Zr₂AgAuZn₂ in P6̄m2, #187, under an applied pressure of 7.5 GPa / HSE06 (remark: without LO-TO splitting) / ω_max(Γ) 251 cm⁻¹
GeSiC in P3m1, #156, under an applied pressure of 12 GPa / GGA-PBEsol (remark: without LO-TO splitting) / ω_max(Γ) 758 cm⁻¹
KLaO₂ in P6₃/mmc, #194 / HSE06+BSE (remark: doubtful) / binding energy E_b of the lowest-energy direct exciton 0.667 eV / spectral position of the lowest-energy bright exciton 4.664 eV / 589 nm refractive index with excitonic contributions included 1.986
Ti₃N in Cmmm, #65, at the lattice parameters of Ti₃O / GGA-PBEsol / resistivity ρ at 300 K 26.2 uOhm cm
Li2O in P42/mnm, -0.75% uniaxial strain along [100] / HSE06+BSE / binding energy E_b of the lowest-energy direct exciton 0.712 eV / spectral position of the lowest-energy bright exciton 4.505 eV / 589 nm refractive index with excitonic contributions included 1.887 [expt.: unstrained Li2O (Fm-3m): refractive index = 1.644 (at 589 nm, handbook value)]
RbGaTe₂ in I4/mcm, #140 / r²SCAN / atomic volume 34.8 Å³ per atom
Na₂CuAg₃Cl₆ in C2, #5 / GGA-PBEsol / shortest Na–X distance (X in the first shell) 2.659 Å / maximum first-shell bond length around sodium 2.679 Å
MgZnSi in F4̄3m, #216, at the lattice parameters of MgZnGa / GAM (remark: without LO-TO splitting) / ω_max(Γ) 192 cm⁻¹
Mg3STe2 in Imm2 / LDA / atomic volume 29.1 Å³ per atom
MgTiGa₂ in P4/mmm, #123 / HSE06 (remark: doubtful: it includes the strain energy of another functional's geometry) / E_form -0.34 eV atom⁻¹
ordered W₀.₃₇₅Mo₀.₆₂₅ in Fmmm, #69 / r²SCAN / a-axis lattice constant 6.315 Å / b-axis length 8.932 Å / unit cell dimension c 8.934 Å / theoretical density 13.59 g/cm^3 / ⟨d_NN⟩ 2.735 Å
NiGeN₂ in P6₃/mmc, #194 / HSE06 / calculated band gap E_g 0.00 eV